Computed values

Calculations on tetragonal NiIr₂O₆(001) in P4₂/mnm, no. 136 (film thickness 13.9 Å) with PBEsol+DMFT yield a largest lasting moment of a d shell in the paramagnet of 1.811 μB and a largest instantaneous moment of a d shell of 1.879 μB.
With DFT (PBEsol), we obtain for neutral antisite Zn on the Cu sublattice (14-fold site) in orthorhombic Al₂ZnCu₃ in Imma, no. 74 (24-atom supercell) a density of states within about 0.4 eV of the Fermi level of 0.214 states/eV per atom.
With SCAN, we obtain for In on the Ni site in tetragonal nickel cobalt sulfide in I4₁/amd, no. 141 (1/4 substitution) (remark: doubtful: it includes the strain energy of another functional's geometry) a substitution energy of 0.06 eV.
Calculations on Fe on the Ga site in chalcopyrite copper gallium selenide (1/8 substitution) with DFT (r2SCAN) yield a net spin moment of the cell of 5 μB and a largest spin moment on one atom of 3.618 μB.
Calculations on In substituting for Si in FeSi2 in P4/mmm (1 in 16) with DFT (PBEsol) yield a density of states within about 0.4 eV of the Fermi level of 0.369 states/eV per atom.
With TPSS, we obtain for S substituting for Se (next to 3 Sb) in Sn2Sb2Se5 in P-3m1 (5% S) a theoretical gap between filled and empty levels of 0.185 eV.
With HISS, we obtain for tetragonal NiIrSrSb₂(100) in P4/nmm, no. 129 (film thickness 9.1 Å) a work function of 4.19 eV.
Calculations on monoclinic Bi₂Ge₂O₇(110) in C2/m, no. 12 (film thickness 17.0 Å) with DFT (PBEsol) yield a theoretical smallest direct gap of 2.199 eV.
Calculations on Mn on the Al site in AlNb₂C MAX phase in P6₃/mmc, no. 194 (1/8 substitution) with r2SCAN+rVV10 yield a substitution energy of 1.14 eV.
With r2SCAN+D3(BJ)-ATM, we obtain for triclinic GaLuB₂O₅N in P1, no. 1 (near configuration) (remark: doubtful: it includes the strain energy of another functional's geometry) an interaction energy of the pair (negative for attraction) of -0.195 eV.
Calculations on monoclinic Cs₆P₂Se₅S in Cm, no. 8 with SevenNet-0 (machine-learned potential) yield a volume of 40.8 Å³ per atom.
With hybrid DFT (HSE06), we obtain for hexagonal CoHfYAs₂(101̄0) in P6₃mc, no. 186 (film thickness 10.4 Å) (remark: doubtful: it includes the strain energy of another functional's geometry) a surface energy of 1.97 J/m².
Calculations on monoclinic SnIn₉Au₅ in Cm, no. 8 with DFT (PBEsol) yield a lattice constant a of 8.061 Å, a lattice constant b of 4.639 Å and a lattice constant c of 19.02 Å.
Calculations on tetragonal Al₂AsSb in I4̄2d, no. 122 with GAM yield a shear modulus (Hill average) of 34.93 GPa, a Young's modulus (Hill average) of 85.58 GPa, an elastic constant C11 of 85.73 GPa and an elastic constant C12 of 35.00 GPa.
With PET-OMat-S+D3(BJ) (machine-learned potential), we obtain for the (10-10) surface of MnSe in P63mc (7.2 Å film) (remark: not the ground state) a surface energy of 0.55 J/m².
Calculations on rhombohedral Zn₂Au₅Pt in R3m, no. 160 (pair in the middle configuration) with DFT (PBEsol) (remark: doubtful) yield a density of states within about 0.4 eV of the Fermi level of 0.337 states/eV per atom and an interaction energy of the pair (negative for attraction) of 0.187 eV.
With DFT (PBEsol), we obtain for a neutral Pt vacancy (site 3 of 5) in tetragonal In₃Pt₁₂Fe in P4/mmm, no. 123 (32-atom supercell) a density of states within about 0.4 eV of the Fermi level of 0.722 states/eV per atom, a spin polarisation near the Fermi level of -1.09 %, a net spin moment of the cell of 8.799 μB and a largest spin moment on one atom of 3.322 μB.
Calculations on neutral antisite Ni on the Rh sublattice (next to 2 Ni and 10 Rh) in orthorhombic NiRh₃ in Pmmm, no. 47 (Rh-rich limit, 32-atom supercell) with DFT (PBEsol) (remark: doubtful: the cells may differ in a second way, such as a distortion that only some of them made, so their differences needn't come from the stated change) yield a formation energy of 0.09 eV.
Calculations on Ba2ZrSnO6 in Fm-3m with hybrid DFT (HSE06) yield a density of 6.721 g/cm³, a mean distance to the nearest neighbour of 2.244 Å, a lattice constant a of 8.310 Å, a mean distance from Zr to its 6 nearest neighbours of 2.087 Å and a mean distance from Sn to its 6 nearest neighbours of 2.068 Å.
Calculations on rhombohedral HgNa₄P₂(112̄0) in R3̄m, no. 166 (film thickness 7.5 Å) with revTPSS yield an ionization energy of 3.47 eV.
With hybrid DFT (HSE06), we obtain for the (100) surface of BaZnIn3 in I4mm (9.4 Å film) a density of states within about 0.2 eV of the Fermi level of 0.501 states/eV per atom.
Calculations on orthorhombic strontium orthostannate(110) in Cmce, no. 64 (film thickness 13.0 Å) with DFT (LDA) yield an ionization energy of 5.57 eV.
With GAM, we obtain for the (110) surface of CoPdZn2 in P4/mmm (8.2 Å film) a work function of 4.24 eV.
With r2SCAN+D3(BJ)-ATM+SOC, we obtain for a nanosheet of monoclinic SnTeS₄ in C2/m, no. 12 (3-layer) (remark: doubtful) an electron effective mass of 0.41 electron masses.
Calculations on tetragonal Al₄NiRu₃ in I4/mmm, no. 139 with PBEsol+DMFT yield a largest lasting moment of a d shell in the paramagnet of 0.102 μB and a largest instantaneous moment of a d shell of 1.371 μB.
When In2O3 (R-3c) is measured, the volume is 12.61 Å³/atom (diffraction). With DFT (PBEsol), we obtain for In2O3 in C2/m a volume of 13.2 Å³ per atom.
With r2SCAN+D3(BJ)-ATM, we obtain for Cs substituting for Rb in RbMg4Bi3 in P4/mmm (1 in 4) a theoretical widest gap near the Fermi level of 0.853 eV and a theoretical gap between filled and empty levels of 0.853 eV.
With SCAN+rVV10, we obtain for a neutral Ge vacancy (site 2 of 5) in monoclinic NiPt₄Ti₅Ge₅ in Cm, no. 8 (45-atom supercell) (remark: doubtful: the moment doesn't fit the electron count, so bands are partly filled on this k-mesh) a net spin moment of the cell of 1.759 μB and a largest spin moment on one atom of 0.230 μB.
Calculations on Al substituting for Si (next to 6 Fe, 1 Ir and 6 Si) in Fe3IrSi4 in R3 (1 in 16) with hybrid DFT (HSE06) (remark: doubtful) yield a substitution energy of -0.29 eV.
Calculations on the (100) surface of Rb2PdSSe in Cmc21 (7.4 Å film) with PET-MAD-S 1.6 (machine-learned potential) yield a surface energy of 0.69 J/m².
Calculations on A15 tungsten with DFT (r2SCAN) (remark: doubtful) yield a density of states within about 0.2 eV of the Fermi level of 0.285 states/eV per atom.
Calculations on Ag on the Ru site in hexagonal Ru₂B₃ in P6₃/mmc, no. 194 (1/16 substitution) with DFT (r2SCAN) yield a substitution energy of 4.45 eV.